First-principles data

Compound  Symmetry  System  expt.  Method  Theoretical widest gap in the density of states around E_F [eV]  Theoretical energy separation between the highest filled and lowest empty states [eV]
rhombohedral ScZn2SbO6  R3  neutral antimony antisite on the scandium site (SbSc), 40-atom cell  -  RS-DDH  3.338  3.338
tetragonal SnS2  I4_1/amd  -  SnS2 (P-3m1): band gap 2.34 eV (indirect absorption edge at 5-300 K)  PBEsol  1.060  1.060